{"compound": "Cl6 Fe1 Li1 Tl2", "space_group": "P2₁/c, #14", "method": "r²SCAN+U+rVV10", "net magnetic moment [μB per atom]": 0.0}
{"compound": "Cr5 Mn1 O16", "space_group": "P2/m, #10", "method": "r²SCAN+U", "density [g/cm³]": 3.23, "energy above competing phases [meV/atom]": 61}
{"compound": "Au2 Cl6 Re1", "space_group": "P2₁/m, #11", "method": "r²SCAN+rVV10", "density [g/cm³]": 5.62, "energy above competing phases [meV/atom]": 70, "cohesive energy [eV/atom]": 3.18, "states at Fermi level [per eV per atom]": 0.22}
{"compound": "Cu2 Si1 Te3", "space_group": "Imm2, #44", "method": "r2SCAN", "formation energy [eV per atom]": -0.1}
{"compound": "Cl2 Pb1", "space_group": "P6̄2m, #189", "method": "r²SCAN+rVV10", "volume [Å³ per atom]": 25, "expt.": "Cl2 Pb1 (Pnma): volume = 25.91 Å³/atom (diffraction)"}
{"compound": "NiCo2O6", "space_group": "P-31m", "system": "double counting: following, kelvin: 600", "method": "PBEsol+DMFT at 600 K, paramagnetic", "paramagnet's gap by DMFT [eV]": 0.0, "mass enhancement by DMFT": 2.5, "electronic heat capacity coefficient γ by DMFT, per formula unit [mJ/(mol K²)]": 34.8, "paramagnet's largest lasting local moment along one axis by DMFT [μB]": 0.8, "largest instantaneous local moment along one axis by DMFT [μB]": 1.57}
{"compound": "α-Cs₃Sb₂Cl₉", "space_group": "P321, #150", "method": "PBE", "density [g/cm³]": 3.15, "energy above competing phases [meV/atom]": -73, "cohesive energy [eV/atom]": 2.93}
{"compound": "K1 O5 Si1 Ta1", "space_group": "P3̄m1, #164", "method": "r2SCAN", "density [g/cm³]": 4.73, "energy above competing phases [meV/atom]": 39, "cohesive energy [eV/atom]": 6.41}
{"compound": "cubic pyrochlore AgSbO₃", "method": "r²SCAN+rVV10", "calculated band gap [eV]": 0.9, "expt.": "band gap = 2.3 eV (powder, spectroscopic ellipsometry)"}
{"compound": "ordered Na₁.₆Li₀.₄O", "space_group": "R3̄m, #166", "method": "r2SCAN", "volume [Å³ per atom]": 13}
{"compound": "Hf1 Lu1 Nb1 O6", "space_group": "Cm, #8", "method": "r2SCAN", "calculated least direct gap [eV]": 3.28}
{"compound": "Al1 Sb1 Te1 Zn1", "space_group": "R3m, #160", "method": "r²SCAN+rVV10", "net magnetic moment [μB per atom]": 0.0}